Computed values

AlGa2 intermetallic in Fm-3m
functional: RPBE
remark: doubtful
density of states within about 0.2 eV of the Fermi level: 0.456 states/eV per atom
mean Fermi velocity: 11.84 10⁵ m/s

dyscrasite (Ag3Sb) in Pmm2
functional: DFT-LDA
density of states within about 0.2 eV of the Fermi level: 0.268 states/eV per atom
mean Fermi velocity: 9.437 10⁵ m/s

Ta3AlC in Pm-3m
functional: optB88-vdW
density of states within about 0.2 eV of the Fermi level: 1.395 states/eV per atom

Ti2CGe MAX phase in P6_3/mmc, external pressure of 6 GPa
functional: DFT-LDA
remark: doubtful
density of states within about 0.2 eV of the Fermi level: 0.367 states/eV per atom

TaAg3 in Pm-3m
functional: AM05
density of states within about 0.2 eV of the Fermi level: 1.795 states/eV per atom
mean Fermi velocity: 2.181 10⁵ m/s

gray antimony (Sb), +2% biaxial strain parallel to (0001)
functional: DFT (r2SCAN)
remark: doubtful: the k-mesh, or the interpolation on it, may be too coarse
density of states within about 0.2 eV of the Fermi level: 0.066 states/eV per atom

rock-salt NbC in Fm-3m
functional: PBEsol+SOC
density of states within about 0.2 eV of the Fermi level: 0.359 states/eV per atom
mean Fermi velocity: 8.162 10⁵ m/s

AgAl intermetallic in P6_3/mmc
functional: DFT-LDA
density of states within about 0.2 eV of the Fermi level: 0.329 states/eV per atom
mean Fermi velocity: 8.225 10⁵ m/s

SbAl in Pmmn
functional: WC
density of states within about 0.2 eV of the Fermi level: 0.436 states/eV per atom
mean Fermi velocity: 8.811 10⁵ m/s

B2 MgSc in Pm-3m
functional: DFT (PBE)
density of states within about 0.2 eV of the Fermi level: 1.239 states/eV per atom
mean Fermi velocity: 3.198 10⁵ m/s

body-centered cubic Nb, external pressure of 12 GPa
functional: DFT (PBEsol)
density of states within about 0.2 eV of the Fermi level: 1.404 states/eV per atom
mean Fermi velocity: 5.989 10⁵ m/s
Drude plasma energy (mean over directions): 9.943 eV
resistivity times mean free path, ρλ (mean over directions): 3.662 10⁻¹⁶ Ω m²
experiment: Nb (Im-3m) at ambient pressure: plasma energy 7.91 eV (from infrared Drude fit, optical), product of resistivity and mean free path 3.72 10⁻¹⁶ Ω m² (the material constant of Mayadas et al.)

indium aluminum arsenide (In2AlAs3) in P-3m1
functional: DFT-LDA
density of states within about 0.2 eV of the Fermi level: 0.484 states/eV per atom
shear modulus (Hill average): 29.28 GPa
Young's modulus (Hill average): 78.39 GPa
elastic constant C11: 119.4 GPa
elastic constant C12: 55.89 GPa
elastic constant C13: 68.25 GPa

MoRu2Al in P4/mmm
functional: DFT (PBEsol)
density of states within about 0.2 eV of the Fermi level: 0.646 states/eV per atom
mean Fermi velocity: 3.841 10⁵ m/s
shear modulus (Hill average): 104.3 GPa
Young's modulus (Hill average): 276.6 GPa
elastic constant C11: 376.4 GPa
elastic constant C12: 202.8 GPa

TiMo intermetallic in Pm-3m
functional: PBEsol+SOC
density of states within about 0.2 eV of the Fermi level: 1.702 states/eV per atom
mean Fermi velocity: 4.162 10⁵ m/s

α-Ti in P63/mmc
functional: DFT (r2SCAN)
density of states within about 0.2 eV of the Fermi level: 0.902 states/eV per atom
mean Fermi velocity: 3.159 10⁵ m/s
Drude plasma energy (mean over directions): 3.916 eV
Drude plasma energy (in the basal plane): 3.857 eV
Drude plasma energy (along c): 4.032 eV
resistivity times mean free path, ρλ (mean over directions): 12.02 10⁻¹⁶ Ω m²
experiment: plasma energy 2.52 eV (Drude fit by eye to infrared optical constants)

WVC2 in P-6m2
functional: r²SCAN+SOC
density of states within about 0.2 eV of the Fermi level: 0.493 states/eV per atom
mean Fermi velocity: 4.856 10⁵ m/s